How well do first-principles methods describe AgHC2O2 (P21/c)?

Volume
- calculated, r2SCAN+rVV10: 10.72 Å³/atom
- measured: 11.26 Å³/atom (293 K, diffraction)